DFT results

Crystal	Symmetry	System	Method	Remark	Calculated band gap [eV]	lab value
monoclinic GeSi5C6	No. 8	in the PbSi5C6 lattice	GGA-PBEsol	-	1.3	-
Sr2CuWSe6	Fm-3m	-	GGA-PBE	-	0.0	-
ScAl3N4	Pm-3m	+2% uniaxial strain along [110]	GLLB-SC	-	4.0	-
orthorhombic MgHg2SeTe2	No. 44	-	GGA-PBE	-	0.0	-
Sc4InN5	R-3m	+1.5% uniaxial strain along [11-20]	GGA-PBEsol	-	0.4	-
LiCoF4	I41/amd	-	PBE0	-	4.6	-
tetragonal AlRhTi2	No. 123	-	MS2	-	0.0	-
tetragonal ordered Ge0.5Sn1.5ZnO3	No. 99	-	HSE	-	2.0	-
zinc-blende HgSe	F-43m	on the lattice of CdSe	HSEsol	-	0.0	unstrained HgSe (F-43m): band gap = 0.0 eV (zero-gap material)
GeSiO4	Cmmm	+3% uniaxial strain along [010]	LDA	-	3.1	-
tetragonal ordered In0.5Ga0.5N	No. 115	biaxially strained by +0.5% in the (001) plane	GW (G0W0 from PBE)	-	0.9	In0.5Ga0.5N (alloy, wurtzite, P63mc): band gap = 1.75 eV (film, 295 K, optical absorption)
monoclinic ordered Cd0.6Zn0.4S0.6Se0.4	No. 8	-	r²SCAN	-	1.5	-
monoclinic HfSiO4	No. 12	-	GGA-PBE	-	4.3	HfSiO4 (amorphous): band gap = 6.0 eV
HfZr3O8	Amm2	+1% biaxial strain in the (010) plane, other dimensions held	HSE06@PBE	-	6.1	-
tetragonal NbScSr2O6	No. 87	uniaxial strain ε = -1.5% along [100]	GGA-PBEsol	-	3.1	-
hexagonal ordered BiIn0.5Ga0.5O3	No. 187	-	GW (G0W0 from PBE)	-	2.1	-
rhombohedral B4N3P	No. 166	+4.5% shear, axes [1-100] and [11-20]	LDA	-	2.2	-
orthorhombic ordered Zn0.5Hg0.5S0.75Se0.25	No. 25	ε = +1.6% along [100], all other strain components zero	PBE+D3(BJ)	-	0.2	-
SiO2	Cc	+3.6% shear strain between [100] and [010]	HSE06@PBE	-	7.4	unstrained SiO2 (phase not stated): band gap = 9.0 eV (indirect)
orthorhombic MoTiSi4	No. 38	-	GGA-PBE	-	0.0	-
Rb4CuPBr3	P-6m2	-	HSE	-	0.0	-
orthorhombic ordered SnS0.4Te0.6	No. 69	in the Pb5S2Te3 lattice	GGA-PBEsol	-	0.0	-
ZnSnO3	P2/c	-3% biaxial strain in the (001) plane, other dimensions held	HSEsol	-	0.9	ZnSnO3 (phase not stated): band gap = 3.5 eV (1e+20 carriers per cm³)
Ru2CoNi	Pmm2	-	WC	-	0.0	-
Sn4S7Se	P3m1	+1.5% uniaxial strain along [0001]	GGA-PBEsol	-	0.5	-
BiSbSe3	Cc	-	HSE06@PBE	-	1.2	-
rhombohedral ordered AlSb0.5As0.5	No. 160	-	HSE06@PBE	-	1.0	-
marcasite-type FeSe2	No. 58	+2% (010) biaxial strain, out-of-plane dimension fixed	B3LYP	-	1.9	unstrained FeSe2 (orthorhombic, Pnnm): band gap = 1.0 eV
orthorhombic ordered Sn0.2Si0.3Ge0.5	No. 44	uniaxial strain ε = +1.5% along [010]	GGA-PBEsol	doubtful: the gap is so narrow that the bands may be crossed or inverted	0.1	-
monoclinic Bi4Mg4YbEu	No. 12	-	GGA-PBEsol	4f levels left out	0.0	-
trigonal SnTiS4	No. 156	+2% (0001) biaxial strain, out-of-plane dimension fixed	GW (G0W0 from PBE)	-	1.3	-
trigonal CaPb2I6	No. 156	-	LDA	-	2.1	-